Calculations on 14H-SiC (+1.5% biaxial strain in the (10-10) plane) with DFT (PBEsol) yield a theoretical lowest direct band-gap energy E_dir of 2.761 eV. In the lab, unstrained SiC (cubic, F-43m) shows a smallest direct gap of 6.0 eV (300 K).

With HSEsol, we obtain for Bi2Se3 in Pnma, No. 62 a theoretical lowest direct band-gap energy E_dir of 1.380 eV. In experiments on Bi2Se3 (quintuple-layer structure, R-3m), the band gap is 0.3 eV (ARPES).